Simulation summary

r²SCAN gives InAl2NSb2 (Cm) a mass per unit volume of 5.144 g cm⁻³, a mean distance to the closest neighbouring atom of 2.292 Å, a lattice parameter along the a axis of 13.86 Å, a b-axis length of 3.160 Å, a unit-cell edge length c of 6.567 Å and a lattice parameter β (conventional cell) of 106.9 degrees.

r²SCAN gives tin dioxide (Ama2, #40) a mass per unit volume of 3.673 g cm⁻³, a mean distance to the closest neighbouring atom of 1.945 Å, a lattice parameter along the a axis of 9.700 Å, a b-axis length of 9.749 Å, a unit-cell edge length c of 5.765 Å and an average of the 4 shortest interatomic distances from the Sn site of 1.946 Å. In the lab, SnO2 (tetragonal, P42/mnm) shows a density of 7 g/cm³.

GGA-PBEsol predicts that TiFe2Si (Fm-3m) has a mass per unit volume of 7.002 g cm⁻³, a mean distance to the closest neighbouring atom of 2.436 Å, a lattice parameter along the a axis of 5.625 Å and an average of the 8 shortest interatomic distances from the Ti site of 2.436 Å. Measurements on TiFe2Si (Fm-3m) find a = 5.72 Å (film, X-ray diffraction).

r²SCAN gives Zr4V4SiGe3 (Pm) a mass per unit volume of 6.740 g cm⁻³, a mean distance to the closest neighbouring atom of 2.608 Å, a lattice parameter along the a axis of 6.830 Å, a b-axis length of 3.586 Å, a unit-cell edge length c of 8.195 Å and a lattice parameter β (conventional cell) of 90.17 degrees.

r²SCAN predicts that V4ZrHf (Cm, #8) has a mass per unit volume of 7.990 g cm⁻³, a mean distance to the closest neighbouring atom of 2.585 Å, a lattice parameter along the a axis of 10.38 Å, a b-axis length of 10.41 Å, a unit-cell edge length c of 8.659 Å and a lattice parameter β (conventional cell) of 122.8 degrees.

r²SCAN predicts that In2Au5 (Cccm, #66) has a mass per unit volume of 15.01 g cm⁻³, a mean distance to the closest neighbouring atom of 2.833 Å, a lattice parameter along the a axis of 6.966 Å, a b-axis length of 12.65 Å, a unit-cell edge length c of 6.098 Å and an average distance from the Au site to its first coordination shell of 2.958 Å.

GGA-PBEsol gives Mn3Pd (Imm2) a mass per unit volume of 9.909 g cm⁻³, a mean distance to the closest neighbouring atom of 2.444 Å, a lattice parameter along the a axis of 2.540 Å, a b-axis length of 8.099 Å, a unit-cell edge length c of 4.419 Å and an average of the 12 shortest interatomic distances from the Mn site of 2.522 Å.

HSE predicts that Hg2Mg2SSe3 (P3m1, #156) has a mass per unit volume of 5.525 g cm⁻³, a mean distance to the closest neighbouring atom of 2.566 Å, a lattice parameter along the a axis of 4.256 Å, a unit-cell edge length c of 13.77 Å and an average of the 4 shortest interatomic distances from the Hg site of 2.631 Å.

r²SCAN gives cubic antiperovskite SnBa3O ((110) biaxial strain, ε = +1.2%) a mass per unit volume of 5.462 g cm⁻³, a mean distance to the closest neighbouring atom of 2.966 Å, a minimum distance from Sn to its nearest neighbors of 3.839 Å, a maximum first-shell bond length around tin of 3.912 Å and a lattice strain Δd/d0 of the (110) planes of -0.684 %.

r²SCAN predicts that Mo5Ge (Cmmm, #65) has a mass per unit volume of 9.931 g cm⁻³, a mean distance to the closest neighbouring atom of 2.699 Å, a lattice parameter along the a axis of 4.332 Å, a b-axis length of 13.24 Å, a unit-cell edge length c of 3.221 Å and an average distance from the Mo site to its first coordination shell of 2.874 Å.

HSE06+D3 gives C6H12N2S4 (P-1, #2) a mass per unit volume of 1.525 g cm⁻³, a mean distance to the closest neighbouring atom of 1.202 Å, a lattice parameter along the a axis of 5.693 Å, a b-axis length of 6.728 Å, a unit-cell edge length c of 7.563 Å and an average distance from the S site to its first coordination shell of 1.680 Å.

r²SCAN gives Ga2CuPdCa (I-4m2, #119) (at 5 GPa) a mass per unit volume of 6.705 g cm⁻³ and a mean distance to the closest neighbouring atom of 2.587 Å.

r²SCAN gives Pt2Ta2GeSi (Pmc2_1, #26) a mass per unit volume of 15.20 g cm⁻³, a mean distance to the closest neighbouring atom of 2.482 Å, a lattice parameter along the a axis of 3.823 Å, a b-axis length of 7.513 Å, a unit-cell edge length c of 6.486 Å and an average of the 4 shortest interatomic distances from the Pt site of 2.465 Å.

GGA-PBEsol gives Sn5AuMn4 (P4/mmm, #123) a mass per unit volume of 9.473 g cm⁻³, a mean distance to the closest neighbouring atom of 2.810 Å, a lattice parameter along the a axis of 3.332 Å, a unit-cell edge length c of 15.95 Å and an average distance from the Mn site to its first coordination shell of 2.974 Å.

rVV10 predicts that C20H12F2N4O4 (Cc, #9) has a mass per unit volume of 1.653 g cm⁻³, a mean distance to the closest neighbouring atom of 1.185 Å, a lattice parameter along the a axis of 10.16 Å, a b-axis length of 9.508 Å, a unit-cell edge length c of 17.32 Å and a lattice parameter β (conventional cell) of 99.88 degrees.

GGA-PBEsol predicts that K7Li5Sb4O16 (P2) has a mass per unit volume of 3.807 g cm⁻³, a mean distance to the closest neighbouring atom of 2.115 Å, a lattice parameter along the a axis of 7.379 Å, a b-axis length of 6.806 Å, a unit-cell edge length c of 9.135 Å and a lattice parameter β (conventional cell) of 91.43 degrees.

r²SCAN predicts that IrV2 (I4/mmm, #139) has a mass per unit volume of 12.14 g cm⁻³, a mean distance to the closest neighbouring atom of 2.553 Å, a lattice parameter along the a axis of 2.969 Å, a unit-cell edge length c of 9.122 Å and an average of the 8 shortest interatomic distances from the Ir site of 2.634 Å.

GGA-PBEsol predicts that NaNbI5Cl (P1) has a mass per unit volume of 4.553 g cm⁻³, a mean distance to the closest neighbouring atom of 2.655 Å, a lattice parameter along the a axis of 7.106 Å, a b-axis length of 7.261 Å, a unit-cell edge length c of 7.446 Å and an average of the 11 shortest interatomic distances from the Na site of 3.690 Å.

r²SCAN+D3(BJ) predicts that AlGaTe3 (Cmc2_1, #36) has a mass per unit volume of 5.442 g cm⁻³, a mean distance to the closest neighbouring atom of 2.633 Å, a lattice parameter along the a axis of 4.107 Å, a b-axis length of 21.19 Å, a unit-cell edge length c of 6.724 Å and an average distance from the Te site to its first coordination shell of 2.738 Å.

GGA-PBEsol gives Co4W (I4/m, #87) a mass per unit volume of 12.50 g cm⁻³, a mean distance to the closest neighbouring atom of 2.451 Å, a lattice parameter along the a axis of 5.634 Å, a unit-cell edge length c of 3.512 Å and an average of the 12 shortest interatomic distances from the Co site of 2.504 Å.

r²SCAN predicts that potassium oxide (P4_2/mnm, #136) has a mass per unit volume of 2.027 g cm⁻³, a mean distance to the closest neighbouring atom of 2.654 Å, a lattice parameter along the a axis of 6.052 Å, a unit-cell edge length c of 4.214 Å and an average of the 3 shortest interatomic distances from the K site of 2.658 Å. When K2O (Fm-3m) is measured, the density is 2.3 g/cm³ (298 K).

r²SCAN gives Zr8NiPdGa2 (P422) a mass per unit volume of 7.205 g cm⁻³, a mean distance to the closest neighbouring atom of 2.758 Å, a lattice parameter along the a axis of 6.672 Å, a unit-cell edge length c of 5.356 Å and an average of the 10 shortest interatomic distances from the Pd site of 2.806 Å.

GGA-PBEsol predicts that TiMnCo4 (F-43m) (+3% biaxial strain in the (001) plane) has a mass per unit volume of 7.818 g cm⁻³, a mean distance to the closest neighbouring atom of 2.425 Å, a minimum distance from Co to its nearest neighbors of 2.306 Å, a maximum first-shell bond length around cobalt of 2.382 Å and a lattice strain Δd/d0 of the (001) planes of -2.756 %.

r²SCAN+rVV10 predicts that SrB2O3F2 (P31m, #157) has a mass per unit volume of 4.179 g cm⁻³, a mean distance to the closest neighbouring atom of 1.607 Å, a lattice parameter along the a axis of 4.446 Å, a unit-cell edge length c of 4.531 Å and an average of the 3 shortest interatomic distances from the Sr site of 2.561 Å.